DFT results

At the HSE06+D3 level, CuTe2Y in P2/m shows a theoretical band gap of 0.51 eV. When CuTe2Y (low-temperature trigonal, P-3m1) is measured, the band gap is 0.6 eV (ceramic).